Calculated properties

PdIn (space group P6/mmm) / RPA@r²SCAN / E_f: -0.54 eV/atom [expt.: PdIn (Pm-3m): formation enthalpy = -122.8 kJ/mol, or -0.6364 eV/atom (powder, 320 K, liquid-tin solution calorimetry)]